Calculated properties

- FeNiO2 in C2/m, -0.75% uniaxial strain along [010]: PBEsol (remark: doubtful) D(E) averaged from about 0.4 eV below to about 0.4 eV above EF 0.724 states/eV per atom
- tungsten molybdenum nitride W5Mo2N7 in P-6m2, +2% uniaxial deformation along [0001], cell otherwise fixed: r²SCAN D(E) averaged from about 0.4 eV below to about 0.4 eV above EF 0.522 states/eV per atom, strain energy 7.539 meV atom⁻¹, σ (uniaxial, tension positive) 11.95 GPa
- CaMgTe2Se8 in I-4: MS2 D(E) averaged from about 0.4 eV below to about 0.4 eV above EF 0.428 states/eV per atom
- Zr2CN in C2/m: PBEsol D(E) averaged from about 0.4 eV below to about 0.4 eV above EF 0.257 states/eV per atom, ΔE vs. C2/m order 1.137 meV atom⁻¹
- nickel tin antimonide Ni9Sn2Sb in I4/mmm, uniaxial strain ∥ [100]: +3%: PBE (remark: doubtful: the average over energy may be far from the value at the Fermi level itself, and can even change the other way) D(E) averaged from about 0.4 eV below to about 0.4 eV above EF 0.873 states/eV per atom
- HfTaAl2 in P3m1: LDA D(E) averaged from about 0.4 eV below to about 0.4 eV above EF 0.812 states/eV per atom
- tungsten molybdenum rhenium sulfide W2MoReS8 in P-6m2, (0001) biaxial strain, ε = -1%: PBE+D3(BJ) D(E) averaged from about 0.4 eV below to about 0.4 eV above EF 0.242 states/eV per atom, strain energy 2.245 meV atom⁻¹, mean in-plane normal stress in the tension-positive convention -2.128 GPa
- tantalum vanadium carbide Ta2VC3 in C2/c: r²SCAN D(E) averaged from about 0.4 eV below to about 0.4 eV above EF 0.421 states/eV per atom
- thiospinel CuIr2S4, -4.5% biaxial strain in (001), no Poisson relaxation: PBE (remark: doubtful) D(E) averaged from about 0.4 eV below to about 0.4 eV above EF 0.455 states/eV per atom
- zirconium chromium antimonide Zr10CrSb5 in I422: r²SCAN D(E) averaged from about 0.4 eV below to about 0.4 eV above EF 0.742 states/eV per atom
- NbV3O8 in Cmmm: PBEsol D(E) averaged from about 0.4 eV below to about 0.4 eV above EF 0.443 states/eV per atom, spin polarization near EF 79.85 %, max. atomic spin moment ms 1.030 μ_B
- TaWSSe3 in Pm, uniaxial strain ∥ [100]: +1.5%: r2SCAN+D3(BJ) D(E) averaged from about 0.4 eV below to about 0.4 eV above EF 0.299 states/eV per atom, strain energy 2.508 meV atom⁻¹, σ (uniaxial, tension positive) 2.684 GPa
- MoSnS2Se2 in P3m1, in the unit cell of ZrSnS2Se2: LDA D(E) averaged from about 0.4 eV below to about 0.4 eV above EF 0.682 states/eV per atom, max. atomic spin moment ms 0.001 μ_B
- fcc Co, opposite spins on successive (001) layers: r²SCAN D(E) averaged from about 0.4 eV below to about 0.4 eV above EF 1.107 states/eV per atom, max. atomic spin moment ms 1.889 μ_B, energy relative to the ferromagnetically initialized state 334.7 meV per Co atom [experimental value: Co (cubic close-packed (fcc), nanocrystalline, Fm-3m): ordered moment = 1.8 μB (film, 21.6 nm, for Co, 300 K, SQUID magnetometry)]
- titanium vanadium oxide Ti3VO8 in Cmmm, (001) biaxial strain, ε = +1.2%: PBEsol (remark: doubtful) D(E) averaged from about 0.4 eV below to about 0.4 eV above EF 0.291 states/eV per atom, spin polarization near EF 82.70 %
- cadmium zinc oxide CdZnO2 in Pmmm: LDA (remark: doubtful) D(E) averaged from about 0.4 eV below to about 0.4 eV above EF 0.079 states/eV per atom
- hafnium niobium vanadium oxide HfNb2VO8 in Cmmm, +1.6% uniaxial deformation along [001], cell otherwise fixed: optB86b-vdW (remark: doubtful: the average over energy may be far from the value at the Fermi level itself, and can even change the other way) D(E) averaged from about 0.4 eV below to about 0.4 eV above EF 0.412 states/eV per atom
- hafnium ruthenium titanium oxide HfRu2TiO8 in Pm, at 8 GPa: r²SCAN (remark: doubtful: the average over energy may be far from the value at the Fermi level itself, and can even change the other way) D(E) averaged from about 0.4 eV below to about 0.4 eV above EF 0.485 states/eV per atom
- titanium molybdenum carbide Ti4Mo4C5 in Cm, (010) biaxial strain, ε = +2%: r²SCAN D(E) averaged from about 0.4 eV below to about 0.4 eV above EF 0.504 states/eV per atom, strain energy 13.31 meV atom⁻¹, mean in-plane normal stress in the tension-positive convention 8.578 GPa
- NiCo2PtAl2 intermetallic in P-4m2: PBEsol D(E) averaged from about 0.4 eV below to about 0.4 eV above EF 1.118 states/eV per atom, spin polarization near EF -61.48 %, max. atomic spin moment ms 1.761 μ_B
- scandium yttrium nitride Sc2YN3 in C2/m, in the unit cell of Sc2InN3: PBEsol D(E) averaged from about 0.4 eV below to about 0.4 eV above EF 0.044 states/eV per atom
- Nb3VC3Si in P3m1: PBE D(E) averaged from about 0.4 eV below to about 0.4 eV above EF 0.503 states/eV per atom
- Ga2Al4N3Sb3 in P3m1, at 1.5 GPa: rVV10 D(E) averaged from about 0.4 eV below to about 0.4 eV above EF 0.304 states/eV per atom
- niobium molybdenum sulfide NbMo3S8 in Pmm2, uniaxial strain ∥ [001]: +1.5%: GFN1-xTB (tight binding) (remark: doubtful: it relaxed to a cell whose proportions differ from the given one's by over 8%) D(E) averaged from about 0.4 eV below to about 0.4 eV above EF 0.313 states/eV per atom, strain energy 1.611 meV atom⁻¹, σ (uniaxial, tension positive) 1.866 GPa